DFT results

| Compound | Symmetry | Theory | Remark | Result | experimental value |
|---|---|---|---|---|---|
| trigonal BaLaO2 | P-3m1 | r²SCAN | - | largest atomic moment 0.30 μB; magnetisation 0.00 T; size of the spin polarisation at Fermi level 4 % | - |
| hexagonal Ba4TiIr2O12 | P63mc | r²SCAN | the magnetic order is undecided | largest atomic moment 1.00 μB; magnetisation 0.00 T | - |
| trigonal VSb2Se6 | P-31m | r2SCAN+rVV10 | - | largest atomic moment 1.67 μB; magnetisation 0.00 T; size of the spin polarisation at Fermi level 0.00 %; lead of parallel spins over the best other order -127.3 meV per magnetic atom | - |
| cubic NbFe2 | Fd-3m | r2SCAN+rVV10 | - | largest atomic moment 2.47 μB; magnetisation 1.27 T; size of the spin polarisation at Fermi level 46 %; lead of parallel spins over the best other order 16 meV per magnetic atom | - |
| orthorhombic Y2Sc2ZrP3 | Imm2 | r2SCAN+rVV10 | - | largest atomic moment 0.55 μB; magnetisation 0.00 T; size of the spin polarisation at Fermi level 0.00 % | - |
| LiMnN | Pmn21 | LDA | the magnetic order is undecided | largest atomic moment 0.77 μB; magnetisation 0.00 T; size of the spin polarisation at Fermi level 0.00 %; lead of parallel spins over the best other order -1 meV per magnetic atom | - |
| rhombohedral MnIr2Al4 | R-3m | r²SCAN | - | largest atomic moment 3.51 μB; magnetisation 0.37 T; size of the spin polarisation at Fermi level 29 %; lead of parallel spins over the best other order 10 meV per magnetic atom | - |
| tetragonal Mn2Co | I4/mmm | r²SCAN | - | largest atomic moment 3.40 μB; magnetisation 0.00 T; size of the spin polarisation at Fermi level 0.00 %; lead of parallel spins over the best other order -182.9 meV per magnetic atom | - |
| wurtzite CoO | P63mc | r2SCAN+U | - | largest atomic moment 2.46 μB; magnetisation 0.00 T; lead of parallel spins over the best other order -56 meV per magnetic atom | CoO (Fm-3m): ordered moment = 3.98 μB (for Co, at a low temperature) |
| Zr2Nb3Fe7 | P-3m1 | r²SCAN | the magnetic order is undecided | largest atomic moment 2.70 μB; magnetisation 0.18 T; size of the spin polarisation at Fermi level 2 %; lead of parallel spins over the best other order -44.3 meV per magnetic atom | - |
| rhombohedral Mg5Mn3O8 | R-3m | r2SCAN+U | - | largest atomic moment 4.23 μB; magnetisation 0.00 T; lead of parallel spins over the best other order -32 meV per magnetic atom | - |
| triclinic PtWCl6 | P-1 | r2SCAN+rVV10 | the magnetic order is undecided | largest atomic moment 1.10 μB; magnetisation 0.04 T; lead of parallel spins over the best other order -1 meV per magnetic atom | - |
| triclinic BiRuO4 | P-1 | HSE | - | largest atomic moment 1.46 μB; magnetisation 0.00 T; lead of parallel spins over the best other order -136.1 meV per magnetic atom | - |
| tetragonal nickel molybdate | I41md | r2SCAN+U | - | largest atomic moment 1.67 μB; magnetisation 0.36 T; lead of parallel spins over the best other order 1.3 meV per magnetic atom | NiMoO4 (C2/m): ordered moment = 1.62 μB (for Ni, 1.5 K, neutron powder diffraction) |
| hexagonal ordered MnTe0.5Se0.5 | P-6m2 | r²SCAN | - | largest atomic moment 4.33 μB; magnetisation 0.00 T; lead of parallel spins over the best other order -167 meV per magnetic atom | - |
| orthorhombic Ba2OsO3N | Immm | r²SCAN | the magnetic order is undecided | largest atomic moment 0.06 μB; magnetisation 0.02 T; size of the spin polarisation at Fermi level 6 %; lead of parallel spins over the best other order 0.0 meV per magnetic atom | - |
| rhombohedral GdIBr | R3m | r²SCAN | the magnetic order is undecided | largest atomic moment 7.36 μB; magnetisation 0.89 T; lead of parallel spins over the best other order 0.0 meV per magnetic atom | - |
| monoclinic iron(II) thiocyanate | C2/m | r2SCAN+rVV10 | - | largest atomic moment 3.22 μB; magnetisation 0.00 T; lead of parallel spins over the best other order -15 meV per magnetic atom | ordered moment = 4.95 μB (for Fe, 10 K, neutron powder diffraction) |
| hexagonal TaCr2C2P | P63/mmc | GGA-PBEsol | - | largest atomic moment 0.72 μB; magnetisation 0.00 T; size of the spin polarisation at Fermi level 0.00 %; lead of parallel spins over the best other order -20 meV per magnetic atom | - |
| monoclinic Zn4Fe19O32 | Cm | r2SCAN+U | - | largest atomic moment 4.01 μB; magnetisation 1.24 T; lead of parallel spins over the best other order -98 meV per magnetic atom | - |
| orthorhombic TlFeI3 | Pnma | r2SCAN+U+rVV10 | - | largest atomic moment 3.62 μB; magnetisation 0.00 T; lead of parallel spins over the best other order -3 meV per magnetic atom | - |
| cubic Ti5NiN | Fd-3m | r²SCAN | the magnetic order is undecided | largest atomic moment 0.18 μB; magnetisation 0.00 T; size of the spin polarisation at Fermi level 0.00 %; lead of parallel spins over the best other order -1 meV per magnetic atom | - |
| BaPbLa2Ni2Ru2O12 | R-3 | r²SCAN | the magnetic order is undecided | largest atomic moment 1.66 μB; magnetisation 0.14 T; lead of parallel spins over the best other order -8 meV per magnetic atom | - |
| tetragonal Ba2Mn5N5 | I4/m | r²SCAN | - | largest atomic moment 3.06 μB; magnetisation 0.00 T; size of the spin polarisation at Fermi level 0.00 % | - |
| Ni2Fe3AlO8 | Imma | r²SCAN | - | largest atomic moment 3.74 μB; magnetisation 0.00 T; lead of parallel spins over the best other order -206 meV per magnetic atom | NiFe1.50Al0.50O4 (alloy, Fd-3m): saturation moment per atom = 0.141 μB (quenched from 1350 C, extrapolated to 0 K) |
| monoclinic La3NbS5 | C2/m | r2SCAN+rVV10 | the magnetic order is undecided | largest atomic moment 0.35 μB; magnetisation 0.01 T; size of the spin polarisation at Fermi level 12 %; lead of parallel spins over the best other order -1 meV per magnetic atom | - |
| tetragonal CrTiO4 | I41md | r²SCAN | - | largest atomic moment 1.78 μB; magnetisation 0.39 T; size of the spin polarisation at Fermi level 100 %; lead of parallel spins over the best other order 18.2 meV per magnetic atom | - |
| orthorhombic MnFeB2 | Pmn21 | GGA-PBEsol | - | largest atomic moment 1.61 μB; magnetisation 1.13 T; size of the spin polarisation at Fermi level 52 %; lead of parallel spins over the best other order 61 meV per magnetic atom | MnFeB2 (alloy, Pnma): saturation moment per atom = 0.6816 μB (magnetometry) |
| triclinic MnMoF5 | P1 | r2SCAN+U | - | largest atomic moment 4.11 μB; magnetisation 0.00 T; lead of parallel spins over the best other order -18.3 meV per magnetic atom | - |
| trigonal MgHfAl | P3 | r²SCAN | the magnetic order is undecided | largest atomic moment 0.08 μB; magnetisation 0.01 T; size of the spin polarisation at Fermi level 1 %; lead of parallel spins over the best other order 1 meV per magnetic atom | - |
| triclinic PbAu2O5 | P1 | r2SCAN+rVV10 | - | largest atomic moment 0.58 μB; magnetisation 0.00 T; lead of parallel spins over the best other order -9 meV per magnetic atom | - |
| monoclinic OsSb2O7 | P21/c | r2SCAN+rVV10 | - | largest atomic moment 0.82 μB; magnetisation 0.00 T; size of the spin polarisation at Fermi level 0.00 %; lead of parallel spins over the best other order -190 meV per magnetic atom | - |